Calculated properties

Compound  Space group  Case  Method  Remark  Result  measured
orthorhombic La<sub>2</sub>TiO<sub>5</sub>  -  +2% biaxial strain parallel to (010)  r2SCAN0  -  calculated bandgap 6.17 eV  -
NiAs-type nickel(II) telluride  -  -  PBEsol  without LO-TO splitting  highest phonon wavenumber at q = 0 (without LO–TO splitting) 215 cm⁻¹  -
VGe<sub>2</sub>Sb  P3m1  6 GPa  LDA  -  calculated bandgap 0.00 eV  -
LaY<sub>3</sub>O<sub>6</sub>  Cm  [001] axis strained uniaxially by -0.8%  PBEsol  -  maximum distance from La to its first-shell neighbors 2.677 angstrom; average transverse strain 0.345 %  -
Cr<sub>2</sub>VWMn<sub>4</sub>  R-3m  -  PBEsol  -  calculated bandgap 0.00 eV  -
MnVBi<sub>2</sub>  P-3m1  -  PBE  -  average volume per atom 23.0 Å³/atom  -
Sn<sub>5</sub>Ge<sub>6</sub>Si<sub>3</sub>  R3m  -0.5% biaxial strain parallel to (0001)  PET-OMat-S+D3(BJ) (machine-learned potential)  -  strain energy 0.484 meV/atom; average in-plane stress (σ<sub>xx</sub> + σ<sub>yy</sub>)/2 (tensile > 0) -0.596 GPa  -
LaIrGe<sub>3</sub>  I4mm  6 GPa  MACE-MPA-0 (machine-learned potential)  -  average volume per atom 19.4 Å³/atom  -
Ag<sub>2</sub>In  P6<sub>3</sub>/mmc  -  PET-OMat-S (machine-learned potential)  -  formation enthalpy -0.01 eV/atom  -
NiGe (nickel germanide)  F-43m  -  revPBE  doubtful: it includes the strain energy of another functional's geometry  formation enthalpy 0.27 eV/atom  -
W3MoS8  Imm2  -  LDA  -  calculated bandgap 0.79 eV  Mo0.25W0.75S2 (alloy, P63/mmc): optical gap = 1.9 eV (1 layer, reflectance contrast at room temperature)
InSb (indium antimonide)  R-3m  2 GPa  PBEsol  -  DOS within ~0.2 eV of E<sub>F</sub> 0.550 states/eV per atom; average electron speed at the Fermi level 12.35 10⁵ m/s  -
Ti<sub>3</sub>Rh<sub>5</sub>  Pbam  -  PBE  -  average volume per atom 14.6 Å³/atom  volume = 14.24 Å³/atom (diffraction)
TaSbCl  P3m1  4 GPa  PBE+D3(BJ)  -  average volume per atom 20.1 Å³/atom  -
1T-ZrSe2  P-3m1  -  r2SCAN+D3(BJ)  -  structural energy difference relative to the P21/c form -87.73 meV/atom  -
In2GaAlO6  P-6m2  -2.25% biaxial strain in the (0001) plane, other dimensions held  PBEsol  -  strain energy 18.04 meV/atom; average in-plane stress (σ<sub>xx</sub> + σ<sub>yy</sub>)/2 (tensile > 0) -11.32 GPa  -
CsBrF  I4/mmm  +0.75% biaxial strain parallel to (001)  PBEsol  doubtful  harmonic mean of the directional hole effective masses 2.830 m0  -
Co7Si4  P-6m2  -  WC  -  net spin moment 0.18 Bohr magnetons per atom  -
Al<sub>3</sub>As<sub>2</sub>Sb  Imm2  ε = +2.4% along [100], all other strain components zero  PBEsol  without LO-TO splitting  highest phonon wavenumber at q = 0 (without LO–TO splitting) 342 cm⁻¹  -
SrCaF4  R-3m  -  PET-MAD-S 1.6 (machine-learned potential)  without LO-TO splitting  highest phonon wavenumber at q = 0 (without LO–TO splitting) 321 cm⁻¹  -
HfS<sub>3</sub> (hafnium trisulfide)  P2<sub>1</sub>/m  +1.5% biaxial strain parallel to (001)  r2SCAN+rVV10  -  strain energy 4.318 meV/atom; average in-plane stress (σ<sub>xx</sub> + σ<sub>yy</sub>)/2 (tensile > 0) 2.280 GPa  -
SrAl2PbO6  R32  -  PBEsol  -  formation enthalpy -2.38 eV/atom  -
GeSi<sub>2</sub>N<sub>4</sub>  Pm  -1% biaxial strain parallel to (001)  PBE  -  m<sub>e</sub>* 0.40 m0  -
MoReS<sub>2</sub>Se<sub>2</sub>  P3m1  -  PBE+D3(BJ)  -  lattice parameter a 3.184 angstrom; c 24.75 angstrom; mass density 7.707 g/cm3; mean nearest-neighbor separation 2.437 angstrom  -
Mg<sub>3</sub>ScGaO<sub>6</sub>  R3m  -  PBEsol  -  calculated direct band gap 2.698 eV  -
In<sub>2</sub>GaSe<sub>2</sub>S<sub>2</sub>  P3m1  8 GPa  PBE+D3(BJ)  -  average volume per atom 22.0 Å³/atom  -
In<sub>2</sub>Ga<sub>3</sub>NAs<sub>4</sub>  R3m  -  PBEsol  -  formation enthalpy -0.16 eV/atom  -
Mg<sub>2</sub>Zn<sub>5</sub>O<sub>7</sub>  Cm  -  SevenNet-0 (machine-learned potential)  -  G<sub>H</sub> 40.04 GPa; polycrystalline Young's modulus (Hill) 108.5 GPa  -
Al<sub>2</sub>Ge<sub>2</sub>Se<sub>2</sub>S<sub>3</sub>  P3m1  -  LDA  -  Fermi-level density of states 0.033 states/eV per atom  -
AcH<sub>2</sub> (actinium dihydride)  Fm-3m  -  r2SCAN  -  DOS within ~0.2 eV of E<sub>F</sub> 0.288 states/eV per atom; average electron speed at the Fermi level 5.969 10⁵ m/s  -
Ti<sub>2</sub>Nb<sub>3</sub>N<sub>5</sub>  P-6m2  -  PW91  -  DOS within ~0.2 eV of E<sub>F</sub> 0.483 states/eV per atom  -
zinc-blende gallium arsenide  F-43m  ε = +4.5% along [110], all other strain components zero  HSE06  -  calculated direct band gap 0.561 eV  unstrained GaAs (zincblende, F-43m): band gap = 1.42 eV (300 K, spectroscopic ellipsometry)